According to DFT (PBE), hexagonal LuOs3B2 [P6/mmm] has a magnetic moment of 0.00 μB/atom.

At the r2SCAN+D4 level, rhombohedral Ga2GeSe4 [R-3m] shows a magnetic moment of 0.00 μB/atom.

According to r2SCAN meta-GGA, tetragonal TiPtCu [I4mm] has a magnetic moment of 0.00 μB/atom.

At the r2SCAN meta-GGA level, rhombohedral PbHfO3 [R3m] shows a volume of 14.3 Å3/atom. In experiments on PbHfO3 (Pbam), the volume is 14.12 Å³/atom (diffraction).

According to HSE06, of the electrons alone, at long wavelengths, PbBiO2Cl [Cmcm] has a Δn of 0.117 and a RI of 2.220.

According to r2SCAN+rVV10, orthorhombic TaPt3 [Pmmn] has a ΔEf of -0.77 eV atom⁻¹.

According to DD-r2SCANH with spin-orbit coupling, Cs2AgBiCl6 double perovskite has a calculated Eg of 3.31 eV. Experimentally, Cs2AgBiCl6 (Fm-3m) has a band gap of 2.5 eV (single crystal, diffuse reflectance).

At the DFT-LDA level, cubic NiHg [Pm-3m] (compare: mixture) shows a LDA equilibrium volume of 14.25 Å3/atom and a formation energy in the local density approximation of 0.094 eV atom⁻¹. Experiment gives NiHg (P4/mmm) a volume of 13.99 Å³/atom (diffraction).